Formula	Symmetry	Case	Method	Result	lab value
ordered Cd₀.₂₅Zn₀.₇₅Te	#121	-	PET-OMat-S (machine-learned potential)	volume 31.1 Å^3/atom	-
MgLuPd₄In₂	#166	-	r²SCAN	computed energy gap 0.00 eV	-
IrN2	P21/c	+1% uniaxial strain along [010]	HSE	computed smallest direct gap 1.800 eV; reciprocal of the direction-averaged inverse hole effective mass 0.376 m₀; strain energy E_s 2.357 meV per atom; tension-positive uniaxial stress 8.566 GPa	-
tin dioxide	#87	+1.12% shear strain between [100] and [001]	rigid-ion Morse (force field)	strain energy E_s 0.457 meV per atom; shearing stress (τ) 0.869 GPa	-
CaZnSSe	P63mc	-	vdW-DF-C09	effective mass of electrons 0.16 m₀	-
ZnPtSn	#216	-	HSE	compression modulus 118 GPa	-
C₄H₆	#12	-1.5% biaxial strain in the (001) plane	r2SCAN+D3(BJ)	computed smallest direct gap 5.280 eV	-
CsScZnF₆	#149	-	HSE	computed smallest direct gap 7.893 eV	-
Cs₅AuO₂Se	#123	-	SCAN	computed smallest direct gap 1.531 eV	-
Sr₂FeTaO₆	#123	-	PET-OMat-S (machine-learned potential)	second-order elastic constant C44 80.16 GPa; Voigt-Reuss-Hill Poisson ratio ν_VRH 0.249; longitudinal acoustic velocity (polycrystalline average) 6.509 km/s; transverse elastic wave velocity in the polycrystal 3.765 km/s; θ_D from the mean sound velocity 528.5 K	-
NiAs-type MgTe	P63/mmc	-	PET-OMat-S+D3(BJ) (machine-learned potential)	volume 25.4 Å^3/atom	MgTe (P63mc): volume 32.42 Å³/atom (diffraction)
NbPtNi₂Al₄	#160	-	HSE	formation energy from the elements -0.65 eV/atom	-
Fe₂PtNiSi₄	#38	-	GGA-PBEsol	electronic density of states near the Fermi level (within about 0.2 eV) 0.508 states/eV per atom; near-E_F spin polarization -39.53 %; maximum atom-resolved spin moment 1.182 Bohr magnetons	-
GaBiV2O8	P-1	-	M05-2X	computed smallest direct gap 6.186 eV	-
Ca₂SbH	#129	-	LMBJ	computed energy gap 1.08 eV	-
LiZnCl₃	#36	-	rev-vdW-DF2	effective mass of electrons 0.47 m₀	-